We ran PBEsol on Al$_2$InPAs$_2$ (I$\bar{4}$m2) (-2% uniaxial strain parallel to [110]) and found that its lowest optical phonon at the zone centre (negative if imaginary) is 60.85 cm⁻¹, its mean lattice thermal conductivity at 300 K is 16.28 W/(m K), its lattice thermal conductivity across the c axis at 300 K is 19.05 W/(m K) and its mean lattice thermal conductivity at 300 K with a single isotope of each element is 16.30 W/(m K).

When ScYB$_4$ (Immm) is calculated with SevenNet-0 (machine-learned potential), the lowest optical phonon at the zone centre (negative if imaginary) is 184.3 cm⁻¹.

We ran PBEsol on InCd$_2$AgS$_4$ (I$\bar{4}$2m) (under biaxial strain of -3% in the (001) plane) and found that its energy relative to the unstrained cell is 6.864 meV/atom and its mean in-plane stress, positive in tension is -1.535 GPa.

In experiments on PtTi (Pm-3m), the volume is 16.26 Å³/atom (diffraction). When α-PtTi is calculated with PBEsol, the volume is 15.1 Å³ per atom.

When YInSc$_2$N$_4$ (Cmmm) is calculated with LDA, the mean electron mass is 0.27 electron masses.

When zircon VScO$_4$ is calculated with HSE06 (remark: doubtful: it includes the strain energy of another functional's geometry), the energy of formation is -3.02 eV per atom.

In experiments on unstrained TiO2 (P42/mnm), the volume is 10.41 Å³/atom (diffraction). We ran GFN1-xTB (tight binding) on TiO$_2$-II (Pbcn) (under biaxial strain of -1% in the (001) plane) and found that its volume is 9.0 Å³ per atom.

We ran PBEsol on Ga$_2$AlAg$_3$O$_6$ (C2/m) (remark: without LO-TO splitting) and found that its top optical phonon is 666 cm⁻¹.